Simulation summary

rev-vdW-DF2 run on Mn2Sb2Te5 (space group P-3m1, no. 164), (10-11)-layered antiferromagnetic order finished: magnetization M = 0.0 μB/atom
HSEsol run on TaVO4 (space group Pmn21, no. 31) finished: magnetization M = 0.3 μB/atom
r²SCAN run on Na3Cr6O13 (space group C2/m, no. 12) finished: magnetization M = 0.6 μB/atom
LDA (VWN) run on BaYMn2O5 (space group P4/mmm, no. 123) (remark: not the ground state) finished: magnetization M = 0.8 μB/atom; vs experimental value: BaYMn2O5 (P4/nmm): saturation moment per atom 0.1056 μB (powder, magnetization)
r²SCAN run on ErYInCd (space group F-43m, no. 216) finished: magnetization M = 0.8 μB/atom
PBE+U run on La3CoTiO8 (space group Cmcm, no. 63) finished: magnetization M = 0.3 μB/atom
PBEsol run on CrFePt2P2 (space group P-62m, no. 189) finished: magnetization M = 0.8 μB/atom
r²SCAN run on Fe3Co4Ni5 (space group Pmm2) finished: magnetization M = 1.6 μB/atom
PBE+U run on CdVGeO5 (space group C2/c) finished: magnetization M = 0.1 μB/atom
r²SCAN run on Ca3Mn2TiO8 (space group P1, no. 1) finished: magnetization M = 0.3 μB/atom
WC run on nickel antimonate (space group P-31m, no. 162), at the lattice parameters of NiAs2O6 finished: magnetization M = 0.2 μB/atom
r²SCAN run on KAg2CoO3 (space group Pnma, no. 62) finished: magnetization M = 0.0 μB/atom